According to r2SCAN meta-GGA, delafossite CuGaO2 (R-3m) has a theoretical smallest direct gap of 2.193 eV. In experiments on CuGaO2 (Pna21), the optical gap is 1.47 eV (at an unstated temperature, by diffuse reflectance, on a powder). At the MS-B86bl level, a free-standing 2D crystal of Br<sub>2</sub>LuS<sub>2</sub>Sc (Pmm2) (1 layer thick) (remark: doubtful) shows an electron affinity of 4.1 eV. According to WC, substitutional Sb on the Te site in ordered Mg<sub>0.25</sub>Hg<sub>0.75</sub>Te (I-42m) (1 in every 16 substituted) has a theoretical gap between filled and empty levels of 0.000 eV. At the GGA-PBEsol level, substitutional Sb on the Bi site (site 1 of 2) in Bi<sub>2</sub>NaO<sub>6</sub>Sc (R3) (1 in every 8 substituted) shows a substitution energy of -2.1 eV. At the r2SCAN meta-GGA level, Cd<sub>3</sub>PbS<sub>2</sub>Se<sub>2</sub> (Pmm2) (remark: doubtful) shows a hole mass (harmonic mean over directions) of 1.431 m_e. According to r2SCAN meta-GGA, TaMo3Se4S2Te2 (Cm) (remark: doubtful: it includes the strain energy of another functional's geometry) has a formation energy of -0.7 eV per atom. At the optB88-vdW level, Hf<sub>2</sub>InN<sub>4</sub>Zr<sub>3</sub> (C2/m) (remark: doubtful: it includes the strain energy of another functional's geometry) shows an energy of mixing from InHf5N4 and InZr5N4 in the C2/m structure of -5.259 meV/atom. According to HSE06 hybrid DFT, a (100)-oriented film of Al<sub>4</sub>MgY (thickness ≈ 9 Å, indexed as {11-20} in the underlying hexagonal cell, Cd substituted for the outermost Mg) has a work function of 4.1 eV. According to GGA-PBEsol, NbV2C2 (R-3m) has a formation energy of -0.6 eV per atom. According to r2SCAN meta-GGA, Y substituting for Ba (site 1 of 2) in BaTiO3 (C2221) (1 in 6) has a net spin moment of the cell of 0.938 μB and a largest spin moment on one atom of 0.293 μB. At the HSE06 hybrid DFT level, a neutral Zr-on-Ru antisite in Zr2RuGe2 (P4/mbm) (30-atom cell) shows a density of states within about 0.4 eV of the Fermi level of 0.365 states/eV per atom. At the GGA-PBEsol level, TeZn (P6<sub>4</sub>22) shows a theoretical widest gap near the Fermi level of 0.459 eV and a theoretical gap between filled and empty levels of 0.459 eV. Experimentally, TeZn (cubic, F-43m) has a band gap of 2.26 eV (300 K). At the DFT-LDA level, the (11-20) MgNi<sub>2</sub>Si<sub>2</sub>Y surface (P-3m1) (t<sub>film</sub> = 4.0 Å) shows a density of states within about 0.2 eV of the Fermi level of 0.802 states/eV per atom. At the TM level, substitutional As on the N site (site 2 of 2) in Al<sub>2</sub>C<sub>3</sub>Hf<sub>8</sub>N<sub>3</sub> (P-3m1) (1 in every 9 substituted) (remark: doubtful: it includes the strain energy of another functional's geometry) shows a substitution energy of 4.3 eV. At the HSE06 hybrid DFT level, the (101) Br<sub>4</sub>Cl<sub>2</sub>Rb<sub>2</sub>Te surface (I4/m) (t<sub>film</sub> = 6.1 Å) shows a surface energy of 0.0 J/m². According to GGA-PBEsol, a (100) film of AuCu2In4 (about 11 Å thick (on the ordered crystal's own axes)) has a theoretical band gap of 0.0 eV. At the HSE06 hybrid DFT level, the (101) AsSTh surface (P4/nmm) (t<sub>film</sub> = 10.7 Å) shows a work function of 3.9 eV. At the HISS+SOC level, the (001) Cs<sub>3</sub>FH<sub>2</sub> surface (Immm) (t<sub>film</sub> = 19.6 Å) shows an electron affinity of 0.6 eV. According to HISS+SOC, the (010) surface of Na2PtS2 (Immm) (9.9 Å film) has a theoretical smallest direct gap of 1.907 eV. At the r2SCAN meta-GGA level, a neutral V interstitial in CsInVCl6 (P312) (27-atom cell, from the pure elements) (remark: not the ground state) shows a formation energy of 1.7 eV. At the HSE06 hybrid DFT level, As substituting for Se in CdZnSSe (Pmn21) (1 in 8) (remark: doubtful: it includes the strain energy of another functional's geometry) shows a substitution energy of 2.8 eV. According to r2SCAN meta-GGA, the (010) Mg<sub>3</sub>SSe<sub>2</sub> surface (Cc) (t<sub>film</sub> = 12.4 Å) has an ionization potential of 6.4 eV. At the r2SCAN meta-GGA level, substitutional Ta on the Ca site in Bi<sub>2</sub>CaIn<sub>2</sub> (P6<sub>3</sub>/mmc) (1 in every 6 substituted) (remark: doubtful: it includes the strain energy of another functional's geometry) shows a substitution energy of 5.5 eV. According to DFT-LDA, substitutional Fe on the Al site (site 2 of 2) in ordered In<sub>0.75</sub>Al<sub>0.25</sub>As (Cm) (1 in every 6 substituted) (remark: doubtful: the moment doesn't fit the electron count, so bands are partly filled on this k-mesh) has a net spin moment of the cell of 4.571 μB and a largest spin moment on one atom of 3.194 μB. According to DFT-LDA, the (010) Ge<sub>4</sub>Ti<sub>3</sub>Zr<sub>2</sub> surface (P2<sub>1</sub>/c) (t<sub>film</sub> = 6.9 Å) (remark: doubtful: it includes the strain energy of another functional's geometry) has a surface energy of 2.4 J/m². According to r2SCAN meta-GGA, a neutral Mg-on-Zr antisite (site 2 of 2) in C<sub>2</sub>InMgZr<sub>4</sub> (P-6m2) (supercell of 32 atoms) has a mean outward shift of the defect site's first shell of neighbours of 0.061 Å and a largest shift of a host atom of 0.061 Å. At the HSE06 hybrid DFT level, BaCa2Mg2In2 (R-3m) shows a density of states within about 0.2 eV of the Fermi level of 0.264 states/eV per atom. At the optPBE-vdW level, AlCo<sub>4</sub>Cu<sub>7</sub> (Cm) shows a density of states within about 0.4 eV of the Fermi level of 0.821 states/eV per atom, a spin polarisation near the Fermi level of -50.91 % and a largest spin moment on one atom of 1.307 μB. At the DFT-LDA level, a free-standing 2D crystal of ordered In<sub>0.25</sub>Ga<sub>0.75</sub>Se<sub>0.75</sub>S<sub>0.25</sub> (Pm) (N = 2 layers) (remark: doubtful) shows a hole mass (harmonic mean over directions) of 2.491 m_e. According to v2-sregTM, the (010) In<sub>2</sub>MgRh<sub>3</sub> surface (Cmmm) (t<sub>film</sub> = 20.1 Å) has a density of states within about 0.2 eV of the Fermi level of 0.394 states/eV per atom. According to SevenNet-l3i5 (machine-learned potential), BaN<sub>2</sub>Zr (I-42d) (remark: doubtful: it relaxed to a cell whose proportions differ from the given one's by over 8%) has a bulk modulus of 81 GPa. According to PBEsol+U, the (100) CuNb<sub>2</sub>O<sub>6</sub> surface (P-1) (t<sub>film</sub> = 14.6 Å) (remark: not the ground state) has an electron affinity of 5.0 eV.